compound	symmetry	system	experimental value	method	remark	result
Ti2NbMoN4	P3m1	+1% uniaxial strain along [1-100]	-	DFT (PBE)	-	density of states within about 0.2 eV of the Fermi level 0.653 states/eV per atom; energy relative to the unstrained cell 1.080 meV/atom; uniaxial stress, positive in tension 3.618 GPa
Ta3VS10	Pm	-	-	vdW-DF-C09	-	volume 26.0 Å³/atom
YInN2	P4/mmm	on the lattice of YScN2	-	PET-MAD-S 1.6 (machine-learned potential)	-	shear modulus (Hill average) 120.5 GPa; Young's modulus (Hill average) 301.2 GPa; elastic constant C11 372.2 GPa; elastic constant C12 116.9 GPa; elastic constant C13 111.2 GPa; elastic constant C33 378.5 GPa
scrutinyite (PbO2)	-	+2% biaxial strain in the (100) plane	-	PET-OMAD-S+D3(BJ) (machine-learned potential)	-	lowest optical phonon at the zone centre (negative if imaginary) 72.30 cm⁻¹
Ba2LaNi3O7	Pmmm	-	-	PBE+U	-	formation energy -2.22 eV/atom
LiCaCrF6	P-31c	+4.5% shear strain between [1-100] and [0001]	-	DFT (PBEsol)	-	mean distance to the nearest neighbour 1.950 Å; shortest distance from Li to its first shell of neighbours 1.989 Å; longest distance from Li to its first shell of neighbours 2.046 Å
PbHgS2	P3m1	-	-	PBE+U	-	volume 31.4 Å³/atom
baddeleyite-type HfO2	-	+1% biaxial strain in the (010) plane	unstrained HfO2 (monoclinic, P21/c): band gap = 5.7 eV	DFT (PBE)	-	calculated band gap 4.15 eV
MgCu3O4	I4mm	-	-	rev-vdW-DF2	-	net magnetic moment 0.10 μB/atom
ordered GeS0.5Se0.5	Pmmn	-	-	DFT (PBEsol)	-	lowest optical phonon at the zone centre (negative if imaginary) -85.96 cm⁻¹
Ge3HfO8	Immm	+1.5% uniaxial strain along [010], other dimensions held	-	DFT (PBE)	-	mean electron effective mass 0.23 m_e
wurtzite GaP	P63mc	-	GaP (F-43m): volume = 20.24 Å³/atom (diffraction)	r2SCAN+D4	-	volume 20.0 Å³/atom
Y2NAs	P3m1	-	-	DFT (PBEsol)	-	density 4.613 g/cm³; mean distance to the nearest neighbour 2.381 Å; lattice constant a 4.022 Å; lattice constant c 6.853 Å; mean distance from the Y site to its first shell of neighbours 2.355 Å
RhCo	Imma	-	-	DFT (PBEsol)	doubtful: it includes the strain energy of another functional's geometry	energy relative to the R-3m order 37.32 meV/atom
La2Rh2In	P4/mbm	-	-	rSCAN	-	density of states within about 0.2 eV of the Fermi level 0.559 states/eV per atom
Sr2AlTaO6	P4/mmm	-0.5% uniaxial strain along [100]	-	HSE06@PBE	-	calculated smallest direct gap 3.589 eV
HfSi4CGe4	R3m	at 5 GPa	-	r2SCAN meta-GGA	-	change in volume -5.329 %
ordered InSe0.75S0.25	P-6m2	-	-	PET-MAD-S 1.6+D3(BJ) (machine-learned potential)	-	formation energy -0.69 eV/atom
Co3NiCu3Zn	P-6m2	-	-	DFT-LDA	-	net magnetic moment 0.63 μB/atom
PbSnO2	Cmc21	-	-	DFT-LDA	doubtful: it includes the strain energy of another functional's geometry	formation energy -1.40 eV/atom
TaW6	I4/mmm	-0.75% biaxial strain in the (001) plane	-	r2SCAN meta-GGA	doubtful	density of states within about 0.2 eV of the Fermi level 0.320 states/eV per atom
rutile VO2	P42/mnm	-	-	DFT (PBEsol)	-	net magnetic moment 0.33 μB/atom
MgCd2O3	P-3m1	-1% biaxial strain in the (0001) plane	-	MACE-MPA-0 (machine-learned potential)	-	energy relative to the unstrained cell 1.753 meV/atom; mean in-plane stress, positive in tension -2.297 GPa
ordered Ge0.25Si0.75O2	P2/m	-	-	GW (G0W0@PBE)	-	calculated band gap 6.72 eV
InGaO3	R-3	-	InGaO3 (β-Ga2O3 type, C2/m): band gap = 3.3 eV (approximate)	GW (G0W0@PBE)	-	calculated smallest direct gap 3.280 eV
zinc-blende ZnS	-	+1.5% biaxial strain in the (110) plane	-	PET-OMat-S (machine-learned potential)	-	energy relative to the unstrained cell 3.855 meV/atom; mean in-plane stress, positive in tension 2.011 GPa
AuSbPBr	P3m1	at 2 GPa	-	RPBE	-	density of states within about 0.4 eV of the Fermi level 0.416 states/eV per atom
Sb2SSe2	P3m1	at 3 GPa	-	PBE+D3(BJ)	doubtful: the gap is so narrow that the bands may be inverted	hole mass (harmonic mean over directions) 0.278 m_e
ThOs2B2	Fddd	+1.5% biaxial strain in the (010) plane	-	SevenNet-l3i5 (machine-learned potential)	-	lowest optical phonon at the zone centre (negative if imaginary) 47.36 cm⁻¹
Li2SrGa2	I4/mmm	-	-	DFT (PBEsol)	-	lattice constant a 4.795 Å; lattice constant c 9.286 Å; density 3.748 g/cm³; mean distance to the nearest neighbour 2.690 Å; longest distance from Ga to its first shell of neighbours 2.645 Å
fluorite CaF2	-	+1.5% uniaxial strain along [110]	unstrained CaF2 (Fm-3m): volume = 13.50 Å³/atom (100 K, diffraction)	r2SCAN meta-GGA	-	volume 13.6 Å³/atom
MgCuZn	Imma	+3% uniaxial strain along [100], other dimensions held	-	DFT (PBEsol)	-	mean distance to the nearest neighbour 2.639 Å; shortest distance from Mg to its first shell of neighbours 2.888 Å; longest distance from Mg to its first shell of neighbours 3.111 Å